First-principles data

Cd3As2 (I41/acd); vdW-DF-cx; E_f: -0.03 eV per atom; vs experiment: formation enthalpy = -41.8 kJ/mol (298.15 K)
CaTa2O6 (Pnma); r²SCAN+D4; E_f: -3.33 eV per atom
AgGdGe (P-62m); r²SCANh; E_f: -0.68 eV per atom
Al3Pd2Sm (P6/mmm); RPBE; E_f: -0.84 eV per atom
rhombohedral perovskite lanthanum aluminium oxide; r2SCAN meta-GGA; E_f: -3.63 eV per atom; vs experiment: formation enthalpy = -1801.6 kJ/mol (perovskite, 298 K)
A15 trichromium silicide; DFT-LDA; E_f: -0.41 eV per atom; vs experiment: formation enthalpy = -0.358 eV/atom (298 K)
chalcopyrite CuTlSe2; r2SCAN meta-GGA; E_f: -0.30 eV per atom; vs experiment: formation enthalpy = -97.22 kJ/mol (298 K, EMF with liquid electrolyte)
α-pentatantalum trisilicide (I4/mcm); DFT (PBEsol); E_f: -0.67 eV per atom; vs experiment: formation enthalpy = -334.9 kJ/mol, or -0.4339 eV/atom
NaCl-type barium monosulfide; BLYP; E_f: -2.25 eV per atom; vs experiment: formation enthalpy = -440 kJ/mol (NaCl type (B1), 298 K)
Ta2Ba3Se9 (P2_1/c); BLYP (remark: it relaxed far from the starting structure); E_f: -1.36 eV per atom
rocksalt rubidium fluoride; HSE06 hybrid DFT; E_f: -2.73 eV per atom; vs experiment: formation enthalpy = -549.3 kJ/mol (298 K)
CsCl-type caesium auride; PBE+D3; E_f: -0.22 eV per atom
Cd3Cs2Te4 (Ibam); DFT (PBE); E_f: -0.73 eV per atom
VMgLiO4 (Cmcm); r²SCANh; E_f: -2.75 eV per atom
plattnerite (plumbic oxide); PET-OMATPES (a learned potential that was trained on r²SCAN), at its own relaxed structure and not DFT's; E_f: -0.94 eV per atom; vs experiment: formation enthalpy = -277.4 kJ/mol (tetragonal, 298 K)
stannite-type copper cadmium tin selenide; B3LYP; E_f: -0.51 eV per atom
orthorhombic silicon monophosphide; PET-OMATPES (a learned potential that was trained on r²SCAN), at its own relaxed structure and not DFT's; E_f: -0.17 eV per atom; vs experiment: formation enthalpy = -62 kJ/mol (298 K, relative to white phosphorus)
Ga3Co (P4_2/mnm); revPBE; E_f: -0.24 eV per atom; vs experiment: formation enthalpy = -118 kJ/mol (give or take 0.023, by high-temperature direct synthesis calorimetry)
α-CoI2 (P-3m1); DFT (PBEsol); E_f: -0.02 eV per atom; vs experiment: formation enthalpy = -88.7 kJ/mol, or -0.306 eV/atom (298 K)
AlMnCu2 Heusler alloy; MACE-MPA-0 (a learned potential that was trained on PBE), at its own relaxed structure and not DFT's; E_f: -0.12 eV per atom
alpha-iron tetraphosphide (P2_1/c); r²SCAN0; E_f: -0.22 eV per atom
orthoferrite samarium ferrite; PBE0; E_f: -2.75 eV per atom; vs experiment: formation enthalpy = -1367 kJ/mol, or -2.834 eV/atom (compiled experimental thermochemistry)
K4Ge(P2S6)2 (C2/c); HSE06+D3; E_f: -0.78 eV per atom
RbC8 (Fddd); r²SCAN0; E_f: -0.05 eV per atom; vs experiment: formation enthalpy = -48.5 kJ/mol (from graphite and excess metal)